DFT results

fergusonite YNbO4 (C2/c), N substituting for O (4-fold site), 12.5% N by PBE (remark: doubtful) → largest spin moment on one atom 0.468 μB
ordered GaTe0.375Se0.375S0.25 (Pm) by r2SCAN+D3(BJ) → formation energy -0.6 eV/atom
ordered Ta0.2Nb0.8N (Amm2) by PBE → density of states within about 0.4 eV of the Fermi level 0.120 states/eV per atom
Nb3WS4Se4 (Cm) by PBE+D3(BJ) → density 6.386 g/cm³, mean distance to the nearest neighbour 2.486 Å, lattice constant a 25.22 Å, lattice constant b 3.326 Å, lattice constant c 5.765 Å, β of the conventional cell 102.7 °
bcc iron by revPBE → density of states within about 0.4 eV of the Fermi level 0.916 states/eV per atom, spin polarisation near the Fermi level 33.85 %, largest spin moment on one atom 2.226 μB; vs expt.: ordered moment = 2.2 μB (bcc, for Fe, 0 K, neutron diffraction)
ordered BeSi0.5Ge0.5As2 (I-4) by PBE → theoretical widest gap near the Fermi level 0.576 eV, theoretical gap between filled and empty levels 0.576 eV
InS (indium monosulfide) (P63/mmc) by HSE06@PBE → theoretical smallest direct gap 1.527 eV; vs expt.: InS (Pnnm): smallest direct gap = 2.44 eV (single crystal, 300 K, optical measurements)
MoW2S6, neutral vacant Mo site in a sheet, 36 atoms per supercell by PBE → electron affinity 5.3 eV